{"formula": "Na2SeO3", "sg": "No. 14", "xc": "r2SCAN+rVV10", "magnetic moment [Bohr magnetons per atom]": 0.00}
{"formula": "Nb12CdSb3", "sg": "Fm-3", "xc": "DFT-r2SCAN", "bulk modulus [GPa]": 172}
{"formula": "ZrTc2Zn (110)", "sg": "No. 225", "xc": "r2SCAN+rVV10", "workfunction [eV]": 3.63}
{"formula": "Rb2CuAl3Te6", "sg": "No. 15", "xc": "r2SCANh", "calculated energy gap [eV]": 2.75}
{"formula": "CuZnAuGeTe4", "sg": "I-4", "xc": "HSE06+D3", "magnetic moment [Bohr magnetons per atom]": 0.00}
{"formula": "Ti5Sn2H8", "sg": "P4/mmm", "xc": "linear response in PBEsol", "λ": 0.47}
{"formula": "alpha-MgAgSb", "case": "temperature: 300", "xc": "Boltzmann equation in r2SCAN+rVV10", "mean κ_lat at T = 300 K obtained by solving the phonon Boltzmann equation with r2SCAN force constants [W m⁻¹ K⁻¹]": 0.54, "lattice contribution to the thermal conductivity along the least conducting axis at 300 K, calculated by solving the BTE with the r²SCAN functional [W m⁻¹ K⁻¹]": 0.53, "highest-to-lowest directional ratio of lattice thermal conductivity κl at 300 K obtained by solving the BTE with r2SCAN force constants": 1.08, "mean phonon Γ/ω at 300 K (r2SCAN BTE) [%]": 6.80, "proportion of κL due to wave-like phonon tunnelling at 300 K (Boltzmann equation, r2SCAN) [%]": 41.00, "measured": "thermal conductivity 0.85 W/(m K) (300 K, less the electrons' part, fit to measured lattice thermal conductivity)"}
{"formula": "PrBO3", "sg": "C2/c", "xc": "DFT-HSE06", "mean atomic volume [Å³/atom]": 12.2}
{"formula": "Ir2InSb", "sg": "No. 187", "xc": "DFT-r2SCAN", "bulk modulus [GPa]": 167}
{"formula": "Y3NiRh2", "sg": "No. 164", "xc": "r2SCAN, from the Fermi surface", "average Drude plasma frequency [eV]": 5.22}
{"formula": "Tl3Au5S4", "sg": "No. 166", "xc": "DFT-r2SCAN", "mean atomic volume [Å³/atom]": 27.1}
{"formula": "CaTi2O2N2", "sg": "R-3m", "xc": "rev-vdW-DF2", "magnetic moment [Bohr magnetons per atom]": 0.00}